With rVV10, we obtain for Pb$_{2}$Ge$_{2}$Se$_{3}$Te$_{3}$ (Cm) a shortest bond length from Te to its first coordination sphere of 2.801 Å and a first-shell Te bond distance (max.) of 3.721 Å. Calculations on cubic barium difluoride with DFT-PBEsol (remark: without LO-TO splitting) yield a highest optical phonon frequency at Γ of 243 cm^-1. Experiment gives it a highest zone-centre phonon of 240.9 cm⁻¹ (fluorite, single crystal, 300 K, Raman spectroscopy). With DFT (r2SCAN), we obtain for 3R-tungsten(IV) sulfide (remark: doubtful: it includes the strain energy of another functional's geometry) a heat of formation of -0.93 eV per atom. Measurements on WS2 (P63/mmc) find a formation enthalpy of -62 kcal/mol, or -0.896 eV/atom (298 K). With DFT-PBEsol, we obtain for In4GaYN6 (Cm) an average volume per atom of 15.0 Å³ per atom. Calculations on GaBiO2Te (I4mm) with MACE-MPA-0 (machine-learned potential) yield a min. optical phonon freq. at Γ (imag. as negative) of 55.76 cm^-1. With DFT-PBE, we obtain for ScIn$_{3}$N$_{4}$ (Pm$\bar{3}$m) (uniaxial strain ∥ [111]: +2.4%) an average volume per atom of 12.9 Å³ per atom. With GW (G0W0 from PBE), we obtain for In2Si2O7 (C2/m) a theoretical direct band gap of 4.979 eV. Calculations on MoCo$_{2}$ (Fd$\bar{3}$m) with DFT (LDA) (remark: doubtful: it includes the strain energy of another functional's geometry) yield a heat of formation of -0.04 eV per atom.